Formula	Space group	System	Method	Remark	Result	observed
NbNi	Pmma	-	revTPSS	-	DOS within ~0.4 eV of E_F 0.988 states/eV per atom	-
TaNbS4	P-3m1	4 + 4 superlattice	HSE06+D3(BJ)	-	DOS within ~0.4 eV of E_F 0.561 states/eV per atom	-
CuBaAs	P6_3/mmc	-	PBEsol	-	DOS within ~0.4 eV of E_F 0.201 states/eV per atom	-
Sn4Ga2ZrHf	Cmme	2 + 2 superlattice	PBEsol	-	DOS within ~0.4 eV of E_F 0.590 states/eV per atom	-
Sn2Au5Cu5	P2_1	2 + 2 superlattice	PBEsol	-	DOS within ~0.4 eV of E_F 0.287 states/eV per atom	-
Zr2Hf2C	P4/mmm	1 + 1 superlattice	r²SCAN	-	DOS within ~0.4 eV of E_F 1.035 states/eV per atom	-
Ni3Pt4Mn	I4/mmm	-	PBEsol	-	DOS within ~0.4 eV of E_F 1.335 states/eV per atom; near-E_F spin polarization -3.30 %; max. atomic spin moment m_s 3.249 μB	-
La2AlFeO6	Fm-3m	1 + 1 superlattice	LDA	-	DOS within ~0.4 eV of E_F 0.352 states/eV per atom; near-E_F spin polarization -89.77 %; max. atomic spin moment m_s 0.802 μB	-
Sr2AlInBi4	Pmma	2 + 2 superlattice	PBEsol	doubtful: the k-mesh, or the interpolation on it, may be too coarse	DOS within ~0.4 eV of E_F 0.462 states/eV per atom	-
Sn2HgCdSe2	Pccm	1 + 1 superlattice	PBEsol	doubtful	DOS within ~0.4 eV of E_F 0.182 states/eV per atom	-
ZnRu4V2Si	P4/nmm	2 + 2 superlattice	r²SCAN	-	DOS within ~0.4 eV of E_F 0.260 states/eV per atom	-
PtV2Nb2	P2/m	1 + 1 superlattice	PBEsol	-	DOS within ~0.4 eV of E_F 1.147 states/eV per atom	-
Cd2Sn2SeSTe2	Pm	-	HSE06	-	DOS within ~0.4 eV of E_F 0.140 states/eV per atom	-
NiVGe	P-6m2	-	PBEsol	-	DOS within ~0.4 eV of E_F 1.067 states/eV per atom	-
SnGaHf4	P4/mcc	1 + 1 superlattice	rVV10	-	DOS within ~0.4 eV of E_F 0.807 states/eV per atom	-
AgZr4	I4/mmm	-	PBEsol	-	DOS within ~0.4 eV of E_F 0.957 states/eV per atom	-
ScCu4Sn	F-43m	-	r²SCAN	-	DOS within ~0.4 eV of E_F 0.573 states/eV per atom	-
NbTaN2	Pbcm	2 + 2 superlattice	HISS	-	DOS within ~0.4 eV of E_F 0.119 states/eV per atom	-
L10 NiPt	P4/mmm	-	r²SCAN	-	DOS within ~0.4 eV of E_F 1.040 states/eV per atom; near-E_F spin polarization -56.19 %; max. atomic spin moment m_s 0.889 μB	Ni0.5Pt0.5 (alloy, Fm-3m): ordered moment 0.28 μB (for Ni, magnetic diffuse neutron scattering)
NbHfS2Te2	P3m1	-	rMGGAC	-	DOS within ~0.4 eV of E_F 0.452 states/eV per atom	-
Au2In3	P-3m1	-	PBEsol	-	DOS within ~0.4 eV of E_F 0.358 states/eV per atom	-
tetrataenite (FeNi)	-	-	r²SCAN-L	-	DOS within ~0.4 eV of E_F 0.646 states/eV per atom; near-E_F spin polarization -42.75 %; max. atomic spin moment m_s 2.658 μB	Fe0.5Ni0.5 (alloy, Fm-3m): ordered moment 2.6 μB (for Fe, neutron diffraction and magnetometry)
AgTi4	I4/mmm	-	HSE06	-	DOS within ~0.4 eV of E_F 0.801 states/eV per atom	-
PdNiB	P4/mbm	1 + 1 superlattice	PBEsol	-	DOS within ~0.4 eV of E_F 0.572 states/eV per atom	-